First-principles data

C40 TaGe2, (0001) facet, 9.0 Å film / BLYP / calculated band gap E_g: 0.00 eV; vs measured: bulk TaGe2 (C40, P6222): band gap = 0 eV (a metal, no gap)
Mg3CdS4 [C2/m, No. 12] / r²SCAN / calculated band gap E_g: 2.40 eV
InS [P6_3/mmc, No. 194] / r²SCAN / calculated band gap E_g: 1.25 eV; vs measured: InS (orthorhombic, Pnnm): band gap = 1.9 eV
Sb, (0001) slab, about 11 Å thick, with As for the outermost Sb / HSE06 / calculated band gap E_g: 0.00 eV
Sc2InGaO6 [P-3m1, No. 164], (10-10) facet, 11.7 Å film / HSE06 / calculated band gap E_g: 3.40 eV
ZrHfCN [I-4m2] / GGA-PBEsol / calculated band gap E_g: 0.00 eV
ZnS, (10-10) slab, about 10 Å thick / HSE06@PBE / calculated band gap E_g: 3.35 eV
2H-TaS2 [P63/mmc], sheet, 1 layer / r2SCAN+D3(BJ)-ATM / calculated band gap E_g: 0.00 eV
Mg2ZnO3 [P21/m], (100) surface, 5.1 Å film / r²SCAN / calculated band gap E_g: 1.42 eV
Mg2Cl3Br [P-6m2, No. 187], (11-20) facet, 8.6 Å film / HSE03 / calculated band gap E_g: 4.13 eV
PbSe [Cmcm] / r2SCAN+rVV10 / calculated band gap E_g: 1.13 eV; vs measured: PbSe (phase not stated): band gap = 0.26 eV (300 K, thermal band gap)
HfTiO4 [P2_1/m, No. 11] / GGA-PBE / calculated band gap E_g: 3.16 eV; vs measured: HfTiO4 (orthorhombic, Pbcn): optical gap = 3.42 eV (film, annealed, indirect allowed transition, XPS Hf:Ti 0.38:0.62, optical absorption)
Sc4HfZrO10 [Amm2, No. 38] / HSE06 / calculated band gap E_g: 6.29 eV
rhombohedral GeSe [R3m, No. 160] / HSE06@PBE / calculated band gap E_g: 0.38 eV; vs measured: GeSe (orthorhombic, Pnma): band gap = 1.1 eV (indirect)
Hf4PtS8Se2 [Cm, No. 8], atomically thin sheet, 1 layer / PBE+D3(BJ) / calculated band gap E_g: 0.86 eV
Bi2Sb2S3Te3 [Cm, No. 8] / HSE03 / calculated band gap E_g: 0.63 eV
GaAl5PSb4As [Pm, No. 6] / vdW-DF-C09 / calculated band gap E_g: 0.47 eV
Pd3PtSe4S4 [P-1, No. 2] / HSEsol (remark: doubtful: the step to a band edge, which was taken from another method's bands, may not hold here) / calculated band gap E_g: 0.51 eV
KAgTe [P4/nmm, No. 129], (100) facet, 9.4 Å film / r2SCAN+D4 / calculated band gap E_g: 1.37 eV
Zr2PtZn [P4mm, No. 99], (110) facet, 7.1 Å film / GGA-PBE / calculated band gap E_g: 0.00 eV
NaLiSiH6 [F-43m], (110) surface, 5.0 Å film / HSE06@PBE / calculated band gap E_g: 3.23 eV
Cu2ZnPbS4 [I-4, No. 82], (100) facet, 13.9 Å film / r²SCAN / calculated band gap E_g: 0.00 eV
Si2CGe [P3m1] / GGA-PBEsol / calculated band gap E_g: 0.00 eV
WSSe [R3m], sheet, 2 layers / LDA / calculated band gap E_g: 1.05 eV; vs measured: WSSe (R3m): optical gap = 1.77 eV (film, 1 layer, 295 K, micro-photoluminescence peak)